DFT results

Crystal	Space group	System	Theory	Result	experiment
Rb4Au3Cl	Im-3m	start: r²SCAN	GW (G₀W₀@r²SCAN)	computed band gap 2.65 eV	-
La$_2$AlSiH$_3$	Amm2, #38	-	r²SCAN	crystallographic density D$_x$ 4.94 g/cm^3; cohesive energy 4.01 eV per atom; total DOS at the Fermi energy 0.099 per eV per atom	-
Ba2Rh2Si2Bi	I4/mmm	-	r²SCAN	crystallographic density D$_x$ 6.77 g/cm^3; energy above the lowest-energy combination of other phases 71 meV atom⁻¹; cohesive energy 4.74 eV per atom; total DOS at the Fermi energy 0.34 per eV per atom	-
Ir$_2$ZnAl	P4/mmm, #123	element: Zn	PBEsol, harmonic	softest optical mode frequency at q = 0 in GGA-PBEsol (negative if unstable) 111 1/cm; PBEsol wavenumber of the highest mode at q = 0 with no LO-TO correction 369 1/cm; PBEsol-calculated frequency of the lowest-lying cell-doubling phonon (negative for an unstable mode) 75 1/cm; most negative phonon frequency (PBEsol, 0 if no imaginary modes) 0 1/cm; maximum phonon frequency (PBEsol) 391 1/cm; ⟨ω$_{ph}$⟩ from PBEsol 195 1/cm	-
Na$_3$TbTl$_4$	R3m, #160	-	r²SCAN	average volume per atom 27.1 Å^3/atom	-
indium selenide bromide	P3m1, #156	-	HSE06	computed minimum vertical gap between the valence and conduction bands 2.30 eV	-
Cs$_2$OsO$_2$F$_4$	I4/mmm, #139	-	G0W0 with spin-orbit coupling	computed band gap 5.12 eV	-
tellurium tetrafluoride	P2$_1$2$_1$2$_1$, #19	-	r²SCAN	average volume per atom 15.6 Å^3/atom	volume = 16.07 Å³/atom (diffraction)
YAgBi$_2$	P4/nmm, #129	-	PBEsol with the coupling to phonons	electronic heat capacity coefficient γ$_{el}$ 3.51 mJ/(mol K²)	-
CsAlSbI$_7$	P3m1, #156	-	r²SCAN+rVV10	average volume per atom 44.2 Å^3/atom	-
strontium niobium oxynitride	Ima2, #46	-	HSE06	computed band gap 1.38 eV	SrNbO2N (perovskite, I4/mcm): band gap = 1.8 eV (powder, UV-vis diffuse reflectance spectroscopy)
LaBiO$_2$Te	I4$_1$/amd, #141	-	r²SCAN, of the electrons alone, at long wavelengths	birefringence Δn 0.190; refr. index 2.872	-
Zr$_3$Mo$_2$Al$_3$B	P6$_3$/mcm, #193	-	r²SCAN	transport spin polarisation P$_t$ (negative for minority spin) 0.0 %	-
Li$_2$Si$_6$O$_{13}$	P$\bar{1}$, #2	-	r²SCAN, of the electrons alone, at long wavelengths	birefringence Δn 0.019; refr. index 1.490	-
MgCu$_2$ZnGe$_2$	P4/nmm, #129	-	phonons alone in r²SCAN, at 300 K	electron MFP at 300 K from r²SCAN 13.5 nm	-
KZnSb	P6$_3$/mmc, #194	-	r²SCAN	net spin moment 0.00 μ_B/atom	-
Ca3Pd4Tl4	I-43m	-	r²SCAN	net spin moment 0.00 μ_B/atom	-
HgZn$_2$F$_6$	P$\bar{3}$1m, #162	-	r²SCAN, with polar phonons by Feynman's polaron	phonon-renormalised electron mass (Fröhlich polaron) 0.917 m_0	-
calcium bromide	P2$_1$/c, #14	temperature: 300	Boltzmann equation in PET-MAD, on a structure that the potential relaxed and DFT didn't	off-diagonal share of the lattice thermal conductivity at 300 K in an MLIP-based BTE calculation 21 %; 4ph share of the total scattering rate of heat-carrying phonons at 300 K (phonon BTE with an ML potential) 7 %; Λ$_{50}$ at 300 K (phonon BTE, MLIP) 9.7 nm	-
diindium triselenide	C2, #5	temperature: 300	Boltzmann equation in PET-MAD, on a structure that the potential relaxed and DFT didn't	off-diagonal share of the lattice thermal conductivity at 300 K in an MLIP-based BTE calculation 3 %; 4ph share of the total scattering rate of heat-carrying phonons at 300 K (phonon BTE with an ML potential) 15 %; Λ$_{50}$ at 300 K (phonon BTE, MLIP) 59.1 nm	-
Li$_4$BaCd	P4/nmm, #129	-	r²SCAN+rVV10	net spin moment 0.00 μ_B/atom	-
CaPdSb	Pnma, #62	wavelength: 633, thickness: 10	PBE, for the best-conducting or the mean polarisation	ħω_p of the lowest plasmon (most conductive polarisation or polarisation average) 12.30 eV	-
SrPd$_2$As$_2$	P4/mmm, #123	-	r²SCAN	net spin moment 0.00 μ_B/atom	-
Ge$_2$Te$_3$I$_4$	P$\bar{3}$m1, #164	-	r²SCAN with spin-orbit coupling	valence-band-edge spin splitting calculated with r²SCAN 0.000 meV; α$_R$ (VBM, r2SCAN) 0.00 eV Å; CBM spin splitting (r2SCAN) 0.000 meV; α$_R$ (CBM, r2SCAN) 0.00 eV Å; valley splitting energy at the top of the valence band with the r2SCAN meta-GGA 0.000 meV	-